Simulation summary

## C2H6Se2 (No. 19)
r2SCAN+rVV10 results
volume per atom: 12.2 Å³ per atom

## MoWSSe3 (No. 11), P = 1 GPa
GFN1-xTB (tight binding) results
remark: doubtful: it relaxed to a cell whose proportions differ from the given one's by over 8%
calculated Eg: 1.19 eV

## HgZn3S3Se (No. 38)
DFT (PBEsol) results
remark: without LO-TO splitting
highest phonon wavenumber at q = 0 (without LO–TO splitting): 323 cm⁻¹

## CH3F2NOS (No. 2), (100) in-plane biaxial strain of +2%
r2SCAN+D3(BJ) results
E_strain: 0.454 meV atom⁻¹
average in-plane normal stress (+ tensile, − compressive): 0.311 GPa

## Mg2PN3 (Cmc21), +0.75% uniaxial strain along [001]
HSE06 hybrid DFT results
volume per atom: 10.7 Å³ per atom
lab value: unstrained Mg2PN3 (Cmc21): volume 10.87 Å³/atom (diffraction)

## CdRhSr2N (No. 123), keeping the Sr2RhZnN lattice
DFT (PBEsol) results
bulk modulus B: 79 GPa

## Pt3Co3ReMn2V3 (No. 2), under biaxial strain of +1.5% in the (100) plane, other dimensions fixed
r2SCAN meta-GGA results
remark: doubtful
magnetic moment per atom: 0.61 μ_B/atom

## Al8P7As (No. 42)
HSE06 hybrid DFT results
electron effective mass: 0.31 m0

## Ni3Pt2Fe (No. 47), P = 4 GPa
TM results
magnetic moment per atom: 0.94 μ_B/atom

## Mo2VSi2 (P4/mbm), -1.2% biaxial strain in the (001) plane
r2SCAN meta-GGA results
unit-cell edge length a: 6.379 angstrom
c: 3.373 angstrom
density: 7.235 g/cc
nearest-neighbor distance averaged over all atoms: 2.451 angstrom
shortest V–X distance (X in the first shell): 2.487 angstrom
d_max from V to its first coordination shell: 2.487 angstrom

## Zn6S5Se (No. 160)
r2SCAN meta-GGA results
electron effective mass: 0.18 m0

## PtTi2HfSe8 (No. 10), under +2.4% shear between [100] and [010]
DFT-LDA results
calculated Eg: 0.00 eV

## Al4RuRh2 (No. 160)
DFT (PBEsol) results
volume per atom: 14.3 Å³ per atom

## Hg2Mn4S5Se (No. 156)
r2SCAN meta-GGA results
magnetic moment per atom: 1.67 μ_B/atom

## ScAl3P4S12Se4 (P1)
rVV10 results
electron effective mass: 0.93 m0

## CoFe6 (No. 166)
HSEsol results
DOS near EF (about ±0.2 eV): 0.436 states/eV per atom
spin polarization near the Fermi level: -57.30 %
largest atomic spin magnetic moment: 3.003 μ_B